DFT results

crystal	space group	system	method	volume [Å³/atom]	measured
simple cubic Bi	Pm-3m	-	PET-MAD-S 1.6 (machine-learned potential)	34.5	Bi (R-3m): volume 35.39 Å³/atom (diffraction)
MgSiO3 ilmenite	-	P = 2.5 GPa	DFT (r2SCAN)	8.6	MgSiO3 (R-3) at ambient pressure: volume 8.75 Å³/atom (diffraction)
Ti3GeO8	Cm	-	optB88-vdW	12.0	-
Ir2B3	C2/m	+1.5% uniaxial strain along [001]	PET-OMAD-S (machine-learned potential)	9.9	-
Ge9Si5	R3m	-	MACE-MPA-0 (machine-learned potential)	22.2	-
HfGeO4	I-4m2	-	PBE+U	12.9	HfGeO4 (I41/a): volume 10.34 Å³/atom (diffraction)
Fe4Co	Fmmm	-	PET-OMat-S (machine-learned potential)	11.5	-
Sn3PbSeS3	Imma	-	SevenNet-l3i5 (machine-learned potential)	26.2	-
Au3Ag2In2Sn2	Imm2	-1.5% biaxial strain in the (100) plane	DFT (PBE)	23.5	-
MgCdO2	P4/nmm	-	rev-vdW-DF2	11.6	-
ReSSe	P6_3mc	-	PBE+D3(BJ)	17.8	-
alpha-Mg3Bi2	P-3m1	-	BLYP+D3(BJ)	26.8	-
Li3LaPAs	P3m1	-	AM05	18.3	-
YLuSi2O7	C2	P = 4.5 GPa	DFT (PBEsol)	12.4	-
Nb2Si3C3Sn2	R3m	-	PET-OMat-S (machine-learned potential)	15.8	-
PbMgS2	R-3m	-	DFT (PBEsol)	21.5	-